First-principles data

Calculations on ordered GaAs0.5Sb0.5 [R3m, #160] (+2% equibiaxial strain in (10-10)) with DFT-PBEsol yield a V/N of 26.3 Å^3/atom.

Calculations on MoNb4Ti [F-43m, #216] with DFT-PBEsol yield a V/N of 17.7 Å^3/atom.

With DFT-r2SCAN, we obtain for BPd6Sc2 [Fm-3m, #225] a V/N of 15.0 Å^3/atom.

Calculations on GeMn7 [Fm-3m, #225] with DFT-r2SCAN yield a V/N of 15.2 Å^3/atom.

With DFT-r2SCAN, we obtain for ZrCo2As2 [P-3m1] a V/N of 15.6 Å^3/atom.

With DFT (LDA), we obtain for PdAl2 [Fm-3m] a V/N of 16.7 Å^3/atom.

With DFT-PBEsol, we obtain for CdPb3Sn2Te6 [C2/m, #12] a V/N of 31.3 Å^3/atom.

With DFT-PBEsol, we obtain for ordered Sc0.75Al0.25N [P2/m, #10] (-0.75% equibiaxial strain in (100)) a V/N of 10.4 Å^3/atom.

With DFT (LDA), we obtain for Cd2InSn [P21/m, #11] a V/N of 23.2 Å^3/atom.

With DFT-PBEsol, we obtain for Al2N5Sc2Y [R3m, #160] a V/N of 10.6 Å^3/atom.

Calculations on PbRb2Sb2 [Ibam, #72] with DFT-r2SCAN yield a V/N of 45.4 Å^3/atom.

Calculations on ordered Hg0.4Mg0.6Te [R3m, #160] with DFT-HSE06 yield a V/N of 34.4 Å^3/atom.

With DFT (LDA), we obtain for N [P63/mmc] (at 1 GPa) a V/N of 15.8 Å^3/atom.

With DFT (LDA), we obtain for WSe2 (tungsten(IV) selenide) [P-6m2, #187] a V/N of 20.2 Å^3/atom. When WSe2 (P63/mmc) is measured, the volume is 20.26 Å³/atom (diffraction).

With LDA+U, we obtain for Pb2ZrTiO6 [P4/mmm] a V/N of 13.0 Å^3/atom.

Calculations on Pd4Ti3 [I4/mmm, #139] with PET-OMat-S (machine-learned potential) yield a V/N of 15.8 Å^3/atom.